DFT results

Formula  Space group  Case  expt.  Method  Remark  Result
trigonal VNb3S6Se2  P3m1  -  -  rVV10  -  volume 20.3 Å³/atom
trigonal InCrO4  P-3m1  -  -  HSE06  -  computed smallest direct gap 3.300 eV; hole mass (harmonic mean over directions) 4.514 m_e
rhombohedral AlAuSe2  R3m  -  -  LDA  -  density of states within about 0.2 eV of the Fermi level 0.165 states/eV per atom; mean Fermi velocity 3.263 10⁵ m/s
Na4AlGaF10  C2/m  +3.6% shear strain between [100] and [010]  -  rev-vdW-DF2  -  computed smallest direct gap 5.899 eV
monoclinic BiCoHf3  P21/m  -  -  PET-OMat-S (machine-learned potential)  -  lowest optical phonon at the zone centre (negative if imaginary) 48.52 cm⁻¹
Pd5Ni4  Immm  -  -  r2SCAN  -  volume 13.3 Å³/atom
tetragonal Pt2MnSc  P4/mmm  ε_biax = -2.4% in the (001) plane  -  PBEsol  -  volume 15.0 Å³/atom
rhombohedral HgNa  R-3m  under 4 GPa  -  LAK  -  density of states within about 0.4 eV of the Fermi level 0.364 states/eV per atom
rhombohedral CoFe3S6  R-3  -  -  N12  -  computed band gap 0.00 eV
monoclinic GaZnAgS3  Cm  ε_biax = -2% in the (001) plane  -  LDA  -  hole mass (harmonic mean over directions) 1.004 m_e
hexagonal Pt5Mo  P-62m  -  -  EAM (force field)  -  shear modulus (Hill average) 49.58 GPa; Young's modulus (Hill average) 139.2 GPa; elastic constant C11 343.1 GPa; elastic constant C12 228.0 GPa; elastic constant C13 175.9 GPa; elastic constant C33 328.1 GPa
monoclinic Ta2SrSb2O11  Cm  -  -  PBEsol  doubtful  hole mass (harmonic mean over directions) 7.967 m_e
monoclinic Sn2Ca4S3O5  Pm  -  -  PET-OMat-S+D3(BJ) (machine-learned potential)  -  volume 17.4 Å³/atom
2H-TaS2  P63/mmc  -  volume = 19.18 Å³/atom (diffraction)  HSE06+D3(BJ)  -  volume 18.4 Å³/atom
AgInSeTe  R3m  +1.2% biaxial strain in the (0001) plane  -  PBEsol  doubtful  mean Fermi velocity 3.418 10⁵ m/s
tetragonal FeIrLaB2  I-4m2  -  -  HISS  -  computed band gap 0.00 eV